Computed values

* BePtO3 in R-3c, (01-12) surface: DFT-r2SCAN (remark: may be polar) specific surface energy 1.58 J/m^2
* monoclinic SrTi2O5 in C2: r2SCAN, of the electrons alone, at long wavelengths double refraction 0.134, refraction index 2.332
* MgAl2GeN4 in Pmn21: DFT-r2SCAN net spin moment 0.00 μB/atom
* TaBO4 in I41/amd, temperature: 300, grain: 20: Boltzmann equation in PET-MAD, on a structure that the potential relaxed and DFT didn't Tr(κ_L)/3 at 300 K (BTE, ML interatomic potential) 40.44 W/mK, MLIP-BTE lattice thermal conductivity κ_L in the best-conducting direction at 300 K 46.56 W/mK, lowest directional lattice thermal conductivity at 300 K from the Boltzmann transport equation with a machine-learning interatomic potential 37.38 W/mK, ratio of maximum to minimum directional lattice thermal conductivity at 300 K from the Boltzmann transport equation with a machine learning interatomic potential 1.25, κ_L,avg (300 K, isotopically pure, BTE, MLIP) 40.59 W/mK, average phonon linewidth-to-frequency ratio at 300 K from the Boltzmann transport equation with a machine-learned interatomic potential 0.69 %
* Cs2HfF6 in P-3m1: r2SCAN0 calculated minimum direct band gap 10.88 eV, density 5.29 g/cm3, ΔE vs. competing phases -37 meV atom⁻¹
* cubic Ir3In3Ge4 in Im-3m, spin-orbit: if heavy: the bands' velocities (r2SCAN, with PBEsol's spin-orbit correction) ħω_p (r²SCAN) 2.94 eV
* tetragonal TaSiAs in P4/nmm: r2SCAN+rVV10 atomic volume 16.0 Å³/atom; vs measured: volume = 16.03 Å³/atom (diffraction)
* rhombohedral K2Na2ScIn3O8 in R-3m: DFT-r2SCAN atomic volume 13.2 Å³/atom
* rhombohedral HfTaCN in R-3m: DFT-r2SCAN ratio of the second-largest to the largest principal plasma energy 1, fraction of incident solar radiation absorbed by a flat surface 22 %, light transmittance τ_v of a layer of thickness 10 nm under daylight illumination 59 %, localised surface plasmon Q factor (−ε_1/ε_2) for 532 nm light 1.94, R(532 nm) 72 %, 532 nm reflectivity contrast between light polarizations 6 points
* rhombohedral FeAuO2 in R-3m: r2SCAN+U atomic volume 12.5 Å³/atom
* hexagonal Zr4B6S in P-6m2: DFT-r2SCAN enthalpy of formation -1.18 eV per atom
* orthorhombic V2O5 (vanadium pentoxide) in P2_12_12_1: r2SCAN+U density 2.97 g/cm3, ΔE vs. competing phases 35 meV atom⁻¹; vs measured: V2O5 (orthorhombic, Pmmn): density = 3.35 g/cm³ (theoretical density)
* orthorhombic In2SnO5 in Cmcm: DFT-HSE06 calculated band gap 2.98 eV
* cubic Ni2ZnIn in Fm-3m: DFT-PBEsol modulus of elasticity in shear 32 GPa, E 91 GPa
* Ge(SeO4)2 in P-3: r2SCAN+D4 density 4.29 g/cm3, ΔE vs. competing phases 95 meV atom⁻¹
* Sr2PbO4-type manganese orthogermanate: r2SCAN+U density 5.66 g/cm3, ΔE vs. competing phases 17 meV atom⁻¹; vs measured: density = 5.68 g/cm³ (δ, Sr2PbO4 type, X-ray density)
* cubic Ge5S6 in F-43m, carriers: both: PBEsol, with HSE06's band energies mobility of electrons along the most favourable axis, calculated with full matrix elements 530 cm² V⁻¹ s⁻¹, electron weighted mobility μ_w (mobility × DOS mass^(3/2)) 35 cm² V⁻¹ s⁻¹, momentum relaxation time τ_m of electrons 55 fs, thermopower magnitude at an electron density of 10¹⁸ cm⁻³ from the same model 230 μV K⁻¹, acoustic-mode share of the resistance to electron transport, to the nearest 5 percent 10 %, conduction-band density-of-states mass from the HSE06 band structure 0.16 m₀
* orthorhombic Zn2BeSi3N6 in Pna2_1: DFT-HSE06 calculated band gap 5.60 eV
* Ba8Au4AsP3 in Pm-3m, temperature: 600, bands: hse06, carriers: holes, doping: 19: strained cells' levels (r2SCAN, without spin-orbit coupling) hole deformation potential 1.1 eV
* trigonal TaFe2Ru9Ga6 in P-31m, double counting: fixed, bands: r2scan, kelvin: 600: r2SCAN+DMFT at 600 K with a fixed double counting (remark: sensitive to the assumed scattering) DMFT power factor in the paramagnetic state at 600 K 7.1 μW/(cm K²)
* GeSb4Se4 in P-3m1: r2SCAN+rVV10 density 5.93 g/cm3, ΔE vs. competing phases 35 meV atom⁻¹, E_coh per atom 3.06 eV per atom, total DOS at the Fermi energy 0.01 per eV per atom
* hexagonal Mg3Ti2AlB12 in P6mm: DFT-r2SCAN density 3.34 g/cm3, ΔE vs. competing phases 3 meV atom⁻¹, E_coh per atom 5.62 eV per atom, total DOS at the Fermi energy 0.13 per eV per atom
* Y3InRh4O12 in Pm: DFT-r2SCAN net spin moment 0.00 μB/atom
* beta-copper pyrovanadate in C2/c: r2SCAN+U net spin moment 0.00 μB/atom